Within r²SCAN, Mn2Sr2O5 in Pbam, No. 55 is found to have an atomic volume of 12.5 Å3/atom. Measurements on it find a volume of 12.58 Å³/atom (diffraction).